Computed values

## Ni2PdS4 (space group Imma)
r2SCAN+rVV10 results
net magnetic moment: 0.0 μB per atom

## RbZnSn3 (space group Cmcm)
phonons alone in r2SCAN, at 300 K results
mean free path of electrons at 300 K in r2SCAN: 9.7 nm

## chalcopyrite ZnSnP2 (space group I-42d)
Boltzmann equation in r2SCAN+rVV10 results
share of the lattice thermal conductivity that is tunnelling between modes at 300 K by the Boltzmann equation in r2SCAN: 0.42 %
ratio of the best direction's lattice thermal conductivity to the worst's at 300 K by the Boltzmann equation in r2SCAN: 1.03
lattice thermal conductivity in its worst direction at 300 K by the Boltzmann equation in r2SCAN: 40.19 W/(m K)
mean width of the phonons, as a share of their frequency, at 300 K by the Boltzmann equation in r2SCAN: 0.34 %
mean lattice thermal conductivity at 300 K by the Boltzmann equation in r2SCAN: 40.60 W/(m K)
experiment: thermal conductivity = 4.2 W/(m K) (polycrystal, 300 K, flash thermal diffusivity)

## Ca4Ta2O9 (space group P-3c1)
r²SCAN results
lattice thermal conductivity along a at 300 K by the Boltzmann equation in r2SCAN: 4.74 W/(m K)
lattice thermal conductivity along b at 300 K by the Boltzmann equation in r2SCAN: 4.74 W/(m K)
lattice thermal conductivity along c at 300 K by the Boltzmann equation in r2SCAN: 5.08 W/(m K)
free path beyond which half of the heat is carried at 300 K by the Boltzmann equation in r2SCAN: 43.0 nm
mean lattice thermal conductivity with one isotope of each element at 300 K by the Boltzmann equation in r2SCAN: 4.90 W/(m K)
share of the heat-carrying phonons' scattering that is by four-phonon collisions at 300 K by the Boltzmann equation in r2SCAN: 4.0 %

## Lu3B5O12 (space group Pmna)
G0W0 with spin-orbit coupling results
theoretical band gap: 8.2 eV

## GaAl2Te3 (space group C2/m)
G0W0 from r2SCAN results
electrons' onset of fast impact ionisation by G0W0: 5.18 eV
theoretical band gap by G0W0, as the ionisation rates use it: 2.42 eV
holes' onset of fast impact ionisation by G0W0: 5.0 eV
lifetime of electrons 15 eV above the conduction bottom by G0W0: 0.48 fs

## Ho2Rh3Sn5 (space group Cmc21)
r2SCAN with the coupling to phonons results
Sommerfeld coefficient γ in r2SCAN: 13.23 mJ/(mol K²)

## half-Heusler VCoGe
r²SCAN results
hydrostatic piezoelectric coefficient: 0.0 pC/N
largest piezoelectric shear coefficient: 16.2 pC/N
largest coupling of a shear thickness vibration: 7.0 %